Simulation summary

formula; symmetry; functional; remark; incompressibility [GPa]; experiment
AlMn5; Cmmm, orthorhombic; PBEsol; -; 212; -
Sn2CdZnO6; R3, rhombohedral; PBEsol; -; 174; -
V2ZnO6; Amm2, orthorhombic; PBEsol+U; -; 75; V2ZnO6 (monoclinic ambient phase, C2/m): bulk modulus 129 GPa (300 K, high-pressure synchrotron powder XRD)
Ga4Ti3Hf9N2; I4mm, tetragonal; PET-OMAD-S (machine-learned potential); -; 125; -
PdHf2P2; P63/mmc, hexagonal; PBEsol; -; 172; -
SrPd2Ga3; P6/mmm; SevenNet-0 (machine-learned potential); -; 76; -
CaKRbH4; I4mm, tetragonal; PET-OMAD-S (machine-learned potential); -; 19; -
Bi2PbS4; R-3m, rhombohedral; rVV10; -; 41; Bi2PbS4 (galenobismutite, Pnma): bulk modulus 51 GPa (single crystal, third-order Birch-Murnaghan fit to 20.9 GPa, X-ray diffraction under pressure)
Ba4As; Pm-3m, cubic; PET-OMat-S (machine-learned potential); -; 15; -
VPtB; Cmcm; SevenNet-0 (machine-learned potential); -; 287; -
ZrTiFe2; P4/mmm; PBEsol; -; 188; -
MnSr2O3F; P4/nmm, tetragonal; PBEsol; not the ground state; 113; -
Ir4RhAl5; P4/mmm; PBEsol; -; 241; -
CrTi4N5; I4/mmm, tetragonal; MACE-MPA-0 (machine-learned potential); not the ground state; 242; -
FeCo2Pt5Ni2; P2/m; PBEsol; -; 248; -
MgYIr4; F-43m; PBEsol; -; 216; -